Simulation summary

Cs<sub>2</sub>MnCuI<sub>6</sub> in #164
functional: PET-OMat-S (machine-learned potential)
frequency of the lowest Γ-point optical mode (negative values denote imaginary frequencies): -35.43 cm⁻¹

KInSe<sub>2</sub> in #122
functional: GGA-PBE
V/N: 34.5 Å³/atom
experiment: KInSe2 (C2/c): volume 31.17 Å³/atom (diffraction)

SrTiO3 in P4mm, -0.8% biaxial strain in the (001) plane
functional: r²SCAN
V/N: 11.9 Å³/atom
experiment: unstrained SrTiO3 (Pm-3m): volume 11.91 Å³/atom (diffraction)

wurtzite InN in #186, (0001) in-plane biaxial strain of +1.5%, no out-of-plane cell relaxation
functional: PET-OMAD-S (machine-learned potential)
remark: without LO-TO splitting
ω<sub>max</sub>(Γ): 533 cm⁻¹
experiment: InN (F-43m): highest zone-centre phonon 457 cm⁻¹ (film, Raman scattering)

YHg in Pm-3m
functional: PET-OMat-S (machine-learned potential)
V/N: 25.8 Å³/atom
experiment: volume 24.92 Å³/atom (diffraction)

Sn<sub>2</sub>SeTe, sheet, +2% in-plane biaxial strain
functional: r²SCAN
remark: doubtful
harmonic average of the effective mass of holes over crystal directions: 0.097 m_e

Pb<sub>2</sub>ZrSnO<sub>6</sub> in #8
functional: GGA-PBEsol
V/N: 14.1 Å³/atom

Cd<sub>2</sub>Bi in #194, under an applied pressure of 6 GPa
functional: GGA-PBE
relative volume change: -10.13 %

LiCo<sub>2</sub>O<sub>4</sub> in #10
functional: GGA-PBE
V/N: 9.5 Å³/atom

W<sub>2</sub>B in #60
functional: r²SCAN
electronic density of states near the Fermi level (within about 0.4 eV): 0.390 states/eV per atom

Nb<sub>2</sub>ZrMoO<sub>8</sub> in #25, under uniaxial strain of -3% in the [010] direction
functional: revPBE
electronic density of states near the Fermi level (within about 0.4 eV): 0.834 states/eV per atom

cubic antiperovskite Ca<sub>3</sub>PbO
functional: PBE+D3
remark: without LO-TO splitting
ω<sub>max</sub>(Γ): 300 cm⁻¹